| formula | space group | system | method | computed band gap [eV] | experimental value |
|---|---|---|---|---|---|
| beta-SiC | - | - | GW (G0W0 from PBE) | 2.22 | band gap 2.39 eV (3C, 298 K) |
| BN | F-43m | +3.6% uniaxial strain along [001], other dimensions held | GGA-PBE | 4.10 | unstrained BN (zincblende, F-43m): band gap 6.4 eV (300 K) |
| LaCo2B2 | I4/mmm | +3% uniaxial strain along [001], other dimensions held | PBEsol+SOC | 0.00 | unstrained LaCo2B2 (I4/mmm): band gap 0 eV (metallic, no gap) |
| Nb | Im-3m | at 15 GPa | r²SCAN | 0.00 | Nb (Im-3m) at ambient pressure: band gap 0 eV (a metal, no gap) |
| BeCdSSe | P3m1, No. 156 | (0001) biaxial strain, ε = -2.4% | SCAN | 1.15 | - |
| Li2ClF | P4/mmm, No. 123 | - | GW (G0W0 from PBE) | 9.73 | - |
| Na4H3F | Pm-3m, No. 221 | - | GGA-PBE | 3.81 | - |
| hexagonal close-packed Zn | - | at a pressure of 4 GPa | LDA | 0.00 | Zn (P63/mmc) at ambient pressure: band gap 0 eV (a metal, no gap) |
| cristobalite-type BPO4 | - | +3% biaxial strain in (100), no Poisson relaxation | GGA-PBEsol | 6.99 | - |
| NiGa | Pm-3m, No. 221 | in the RuGa lattice | GGA-PBEsol | 0.00 | - |
| WNbCSi | Pmm2, No. 25 | in the WMoCSi lattice | r²SCAN | 0.00 | - |
| LiI | P6_3/mmc, No. 194 | - | GW (G0W0 from PBE) | 5.97 | LiI (rock salt, Fm-3m): band gap 6.1 eV (mostly low-temperature values) |
| OsS2 | Pnnm, No. 58 | - | PBE0 | 1.56 | OsS2 (Pa-3): optical gap 2.0 eV (298 K) |
| CoB | Pnma | - | LDA | 0.00 | band gap 0 eV (a metal, no gap) |
| fluorite CdF2 | Fm-3m, No. 225 | uniaxial strain ∥ [001]: -3% | GGA-PBEsol | 2.91 | unstrained CdF2 (Fm-3m): band gap 8.0 eV (approximate) |
| Ga4PAsSb2 | I-42m | - | LDA | 0.00 | - |
| ScGaAlN3 | P3m1, No. 156 | in the ScInAlN3 lattice | HSEsol | 2.50 | - |
| Nb2Hf2C3 | I4/mmm | on the lattice of Nb2W2C3 | GGA-PBE | 0.00 | - |
| B2AsSb | P-4m2 | -0.75% biaxial strain in the (001) plane | PBE0 | 2.03 | - |
| Ga2AlAs3 | I-4m2, No. 119 | uniaxial strain ∥ [100]: +2.25% | revPBE+D3(BJ) | 0.76 | - |
| CaGaSiH | P3m1, No. 156 | (0001) biaxial strain, ε = +3% | GGA-PBEsol | 0.00 | - |
| CuAu-ordered GaAlN2 | P-4m2 | +2.4% biaxial strain in the (001) plane, other dimensions held | GGA-PBEsol | 2.48 | - |
| c-BP | - | at a pressure of 2 GPa | GW (G0W0 from PBE) | 1.95 | BP (F-43m) at ambient pressure: band gap 2.0 eV (300 K) |
| rock-salt YS | - | at a pressure of 0.5 GPa | LDA (VWN) | 0.00 | YS (Fm-3m) at ambient pressure: band gap 0 eV (a metal, no gap) |